Calculated properties

HSE06 run on SnInNaF6 (P312), -0.5% biaxial strain in the (0001) plane finished: lowest optical phonon at the zone centre (negative if imaginary) = 48.44 cm⁻¹
PET-OMat-S (machine-learned potential) run on CuGeP2 (I-42d), -1% biaxial strain in the (001) plane finished: lowest optical phonon at the zone centre (negative if imaginary) = 95.37 cm⁻¹
HSE06 run on SnNiF6 (R-3), at 2.5 GPa finished: calculated band gap = 5.4 eV
r²SCAN run on LiScS2 (R3m) finished: static dielectric constant = 14
PET-OMat-S (machine-learned potential) run on NbTa2Mg3N6 (C2/m) finished: volume = 11 Å³ per atom
PBEsol run on Cd7MgC4 (P-43m) finished: density of states within about 0.4 eV of the Fermi level = 0.103 states/eV per atom, highest zone-centre vibration of the computed cell = 401.2 cm⁻¹
r²SCAN run on RuAsSe (P2_1/c) finished: elastic Debye temperature = 451.3 K
HSE06 run on c-titanium disulfide, -1.5% biaxial strain in the (110) plane finished: volume = 19 Å³ per atom [lab value: unstrained TiS2 (C2/m): volume = 39.12 Å³/atom (diffraction)]
HSE06 run on AuSrBaAs (F-43m) finished: lowest optical phonon at the zone centre (negative if imaginary) = 59.49 cm⁻¹
r²SCAN run on InSr2KBr6 (R3) finished: lowest optical phonon at the zone centre (negative if imaginary) = 40.25 cm⁻¹, mean electronic relative permittivity = 2.971, long-wavelength refractive index (mean over directions) = 1.724, birefringence (extraordinary less ordinary index) = -0.026
HSE12 run on InZr2N MAX phase finished: calculated band gap = 0.0 eV
RS-DDH run on GaSc2N3 (Pmmm) finished: calculated band gap = 1.5 eV
HSE06 run on Ba4PC (P2/m) finished: calculated band gap = 0.0 eV
PBEsol+U run on HgZnMg2S4 (P-42m) finished: volume = 22 Å³ per atom
PBEsol run on Ga3InAsSb3 (Cm) (remark: without LO-TO splitting) finished: highest zone-center phonon frequency = 176 cm⁻¹
HSE06 run on Al2RhRu2Ti (Cmmm) finished: density of states within about 0.2 eV of the Fermi level = 0.238 states/eV per atom
PET-OMat-S (machine-learned potential) run on AgScY2 (P4mm) (remark: without LO-TO splitting) finished: highest zone-center phonon frequency = 157 cm⁻¹
SevenNet-l3i5 (machine-learned potential) run on Cu4NiPd (P4/mmm) finished: formation energy = 0.0 eV per atom
PET-MAD-S 1.6 (machine-learned potential) run on Al3B2Sb5 (R3m) (remark: doubtful: the k-mesh, or the interpolation on it, may be too coarse) finished: lattice thermal conductivity along the c axis at 300 K = 21.16 W/(m K)
PET-OMAD-S (machine-learned potential) run on Sn5C (P-6m2) (remark: without LO-TO splitting) finished: highest zone-center phonon frequency = 491 cm⁻¹
r²SCAN run on Al5InAs3P3 (P3m1), -3% biaxial strain in the (0001) plane, other dimensions held finished: energy relative to the unstrained cell = 26.32 meV/atom, mean in-plane stress, positive in tension = -6.641 GPa
WC run on ZnMg4O5 (I4/m) finished: mean electron effective mass = 0.32 electron masses
PBEsol run on Pt3Pd3La4Li2 (I4/mmm) finished: formation energy = -0.7 eV per atom
HSE06+D3 run on MgSe (magnesium selenide) (P4/nmm) (remark: doubtful: two programs disagree under rev-vdW-DF2) finished: lattice constant c = 4.490 Å
PET-OMat-S (machine-learned potential) run on TiSiC2 (R3m), -1% uniaxial strain along [0001] finished: volume = 12 Å³ per atom
GFN1-xTB (tight binding) run on 4H hexagonal silver (remark: without LO-TO splitting) finished: highest zone-center phonon frequency = 165 cm⁻¹
r²SCAN run on AuSrBaP (F-43m) finished: volume = 29 Å³ per atom
PBEsol run on AlCu2BSe4 (I-4), -3% uniaxial strain along [001] finished: volume = 19 Å³ per atom
PBEsol run on Eu2O2S (P-3m1) finished: density of states within about 0.4 eV of the Fermi level = 2.013 states/eV per atom, spin polarisation near the Fermi level = 99.83 %, largest spin moment on one atom = 6.099 μB
MACE-MPA-0 (machine-learned potential) run on BaH2CdO2Cl2 (P3m1) finished: elastic constant C11 = 40.24 GPa, elastic constant C12 = 38.87 GPa, elastic constant C13 = 17.28 GPa, elastic constant C33 = 31.26 GPa, elastic constant C44 = 8.22 GPa
PET-MAD-S 1.6 (machine-learned potential) run on Cd2HgS2Te (P3m1) finished: bulk modulus = 49 GPa
optB86b-vdW run on Lu3GeSe2 (Immm) (remark: doubtful: it includes the strain energy of another functional's geometry) finished: formation energy = -1.5 eV per atom